With SevenNet-l3i5 (machine-learned potential), we obtain for rock-salt scandium monoselenide a volume of 20.6 Å³ per atom. Measurements on ScSe (Fm-3m) find a volume of 20.09 Å³/atom (diffraction).
With DFT (r2SCAN), we obtain for YCoGa5 (No. 123) a density of states within about 0.2 eV of the Fermi level of 0.257 states/eV per atom.
Calculations on Ru2Pt (No. 71) with MACE-MPA-0 (machine-learned potential) yield a volume of 14.5 Å³ per atom.
Calculations on Al4PAsSb2 (No. 38) with hybrid DFT (HSE06) yield a calculated smallest direct gap of 1.296 eV.
Calculations on In5P4As (No. 44) with DFT (PBEsol) yield a lowest optical phonon at the zone centre (negative if imaginary) of 48.32 cm⁻¹, a mean lattice thermal conductivity at 300 K of 33.05 W/(m K) and a mean lattice thermal conductivity at 300 K with a single isotope of each element of 33.17 W/(m K).
Calculations on Ti2Co2NiAl (No. 10) with hybrid DFT (HSE06) yield a density of states within about 0.4 eV of the Fermi level of 0.315 states/eV per atom.
With MACE-MPA-0 (machine-learned potential), we obtain for W3S8O (No. 65) (remark: without LO-TO splitting) a top optical phonon of 425 cm⁻¹.
Calculations on SrCaLi2P2 (No. 164) with DFT (r2SCAN) yield a calculated band gap of 1.56 eV.
With DFT (r2SCAN), we obtain for Hf2Ti2O (No. 123) a lattice constant a of 4.257 Å, a lattice constant c of 4.440 Å, a density of 9.675 g/cm³, a mean distance to the nearest neighbour of 2.323 Å, a shortest distance from Ti to its first shell of neighbours of 2.128 Å and a longest distance from Ti to its first shell of neighbours of 2.128 Å.
Calculations on HgSc2Se2Te2 (No. 5) with DFT (PBEsol) yield an energy of formation of -0.84 eV per atom.
Calculations on Ba2AgAuAs2 (No. 187) with SevenNet-0 (machine-learned potential) yield an energy of formation of -0.90 eV per atom.
With HSEsol, we obtain for SrZrSi2O7 (No. 5) a calculated band gap of 6.41 eV.
With hybrid DFT (HSE06), we obtain for ScTiZn (P4/nmm) a volume of 18.4 Å³ per atom.
With hybrid DFT (HSE06), we obtain for Tl2CaGeS4 (No. 121) a mean electron mass of 0.47 electron masses.
Calculations on BaRh3B2 (No. 191) (+2% biaxial strain in the (0001) plane, other dimensions held) with optB88-vdW yield a density of states within about 0.2 eV of the Fermi level of 0.303 states/eV per atom, an energy relative to the unstrained cell of 13.89 meV/atom and a mean in-plane stress, positive in tension of 7.566 GPa.
Calculations on 1T-palladium diselenide (No. 164) with SCAN yield a density of states within about 0.2 eV of the Fermi level of 0.361 states/eV per atom and a mean Fermi velocity of 4.940 10⁵ m/s.
Calculations on SnGe3 (No. 44) with vdW-DF3-opt1 yield a volume of 25.3 Å³ per atom.
With DFT (PBEsol), we obtain for LaLu3O6 (No. 31) (+2% biaxial strain in the (100) plane, other dimensions held) (remark: doubtful: two programs disagree under PBEsol) an energy relative to the unstrained cell of 10.37 meV/atom.
With r²SCAN+rVV10, we obtain for SnGe7Si4 (No. 156) a volume of 22.6 Å³ per atom.
Calculations on Ag3HF2 (P-3m1) with DFT (r2SCAN) yield an energy of formation of -0.72 eV per atom.
With PBEsol+DMFT, we obtain for Ti2NbGe2Si4 (No. 21) a largest lasting moment of a d shell in the paramagnet of 0.066 μB, a largest instantaneous moment of a d shell of 1.720 μB and a mass enhancement of the quasiparticles of 1.090.
With DFT (PBEsol), we obtain for Sc4O2SbTe (P-6m2) a lowest optical phonon at the zone centre (negative if imaginary) of 76.43 cm⁻¹, a resistivity from phonons at 300 K (in the basal plane) of 33.59 μΩ cm and an electrons' mean free path at 300 K of 4.501 nm.
Calculations on wurtzite cadmium telluride (No. 186) (+3% biaxial strain in the (11-20) plane) with DFT (LDA) (remark: without LO-TO splitting) yield a top optical phonon of 145 cm⁻¹. In the lab, unstrained CdTe (F-43m) shows a highest zone-centre phonon of 141 cm⁻¹ (Raman scattering).
With DFT (r2SCAN), we obtain for TiVSi (No. 129) (-1% uniaxial strain along [100]) a volume of 14.4 Å³ per atom.